Simulation summary

IrCr [Pmma, #51], (100) surface, d_slab = 12.5 Å by HSE06 → calculated energy band gap 0.00 eV
YLa4Mg3 [P4/mmm, #123], (110) surface, d_slab = 13.6 Å by PBEsol → calculated energy band gap 0.00 eV
Al3Ga2N5 [I4/mmm, #139], (110) surface, d_slab = 8.2 Å by r2SCAN → calculated energy band gap 2.13 eV; vs experiment: Al0.6Ga0.4N (alloy, wurtzite, P63mc): band gap 4.72 eV (film, 295 K, optical transmission)
Ir3Rh2 [I4/mmm], (110) surface, 5.7 Å film by PBEsol → calculated energy band gap 0.00 eV
Ru2YGeSi [I4mm, #107] by r2SCAN → calculated energy band gap 0.00 eV
Bi4Ca4SrBa3S2 [Amm2, #38] by PBEsol → calculated energy band gap 0.51 eV
Bi2Zn2Ba [P-3m1, #164], (10-11) surface, d_slab = 7.2 Å by r2SCAN+SOC (remark: doubtful: the gap is so narrow that the bands may be crossed or inverted) → calculated energy band gap 0.04 eV
VAgK2Se4 [Fddd, #70], (100) surface, d_slab = 5.9 Å by HISS → calculated energy band gap 1.33 eV
Nb3SnS8 [Cm] by r2SCAN+D3(BJ) → calculated energy band gap 0.00 eV
D022 NbAl3 [I4/mmm] by HSE06 → calculated energy band gap 0.00 eV; vs experiment: NbAl3 (tI8 (Al3Ti type), I4/mmm): band gap 0 eV (a metal, no gap)
CoVO4 [C2/m] by HSE06 → calculated energy band gap 3.30 eV
Sr2ZnNAs [P21/m], (010) surface, 6.0 Å film by HSE06 → calculated energy band gap 1.30 eV
GaZn8Ag2 [C2/m, #12], (001) surface, d_slab = 12.7 Å by HSE06 → calculated energy band gap 0.00 eV
PtFe4 [I4/m, #87], (110) surface, d_slab = 13.8 Å by HSE06 → calculated energy band gap 0.00 eV
Sc5NiAg4 [P4/mmm], (110) surface, 6.9 Å film by LDA → calculated energy band gap 0.00 eV
Co2PtNi2 [C2/m], (001) surface, 4.0 Å film by HSE06 → calculated energy band gap 0.00 eV
MoNb, (110) surface slab, approx. thickness 9 Å, Ta instead of the outermost Nb by HSE06 → calculated energy band gap 0.00 eV
B2 PtSc [Pm-3m, #221] by rev-vdW-DF2 → calculated energy band gap 0.00 eV; vs experiment: band gap 0 eV (CsCl type, a metal, no gap)
Cs2CuAuI6 [I4/mmm], (100) surface, 12.1 Å film by r2SCAN+D4 → calculated energy band gap 0.76 eV
Cu3AgPd2 [P4/mmm, #123] by PBEsol → calculated energy band gap 0.00 eV
Hg3CdAs8 [C222, #21] by vdW-DF3-opt2 → calculated energy band gap 0.00 eV
In5Sn6 [C2/m], (110) surface, 5.4 Å film by HSE06 → calculated energy band gap 0.00 eV
CoNi5Cu4 [P4/mmm], (110) surface, 3.5 Å film by HSE06 → calculated energy band gap 0.00 eV
BiYO3 [R-3, #148], (10-11) surface, d_slab = 9.8 Å by PBEsol → calculated energy band gap 2.53 eV; vs experiment: BiYO3 (defective fluorite-type cubic, Fm-3m): smallest direct gap 3.6 eV (film, spectroscopic ellipsometry and optical transmission)
Pt3GeBi5, (10-10) surface slab, thickness t ≈ 11 Å (ordered-cell indices) by HSE06 → calculated energy band gap 0.00 eV
Pd2CaSrP2 [Pmm2, #25] by HISS → calculated energy band gap 0.00 eV
Zn4Au2EuSrGe2 [Amm2, #38] by rev-vdW-DF2+U → calculated energy band gap 0.00 eV
Fe5Mn3Nb8 [Pm-3m, #221] by HISS → calculated energy band gap 0.00 eV
PtPdCaGe2 [P4/nmm, #129], (100) surface, d_slab = 8.6 Å by PBEsol → calculated energy band gap 0.00 eV
Ga2Zn2Au7 [Imm2, #44], (010) surface, d_slab = 12.4 Å by PBEsol → calculated energy band gap 0.00 eV
Ir2MoTi3 [Cmmm, #65], (100) surface, d_slab = 10.9 Å by r2SCAN → calculated energy band gap 0.00 eV
CdSnWO6 [P42nm], (100) surface, 9.7 Å film by HSE06 → calculated energy band gap 3.88 eV